Calculated properties

Mg2Ba2Sb3 (C2/m), uniaxially strained by +0.5% along [001] / PBEsol / total energy per atom referenced to zero strain 0.149 meV per atom / uniaxial stress σ (positive in tension) 0.306 GPa
PbFCl, two-dimensional structure / HSE03 / electron band mass 0.55 mₑ
Sr2GeO2S2 (C2/m) / r²SCAN / formation energy -2.08 eV atom⁻¹
CeRhIn (P-62m), +1.5% biaxial strain in the (0001) plane / r²SCAN / cell parameter a 7.689 Å / unit-cell parameter c 3.865 Å / mass density 9.008 g/cm3 / average nearest-neighbor distance 2.875 Å / minimum first-shell distance around Rh 2.742 Å / longest center-to-vertex distance in the Rh coordination polyhedron 3.020 Å; vs measured: unstrained CeRhIn (P-62m): a = 7.552, c = 4.055 Å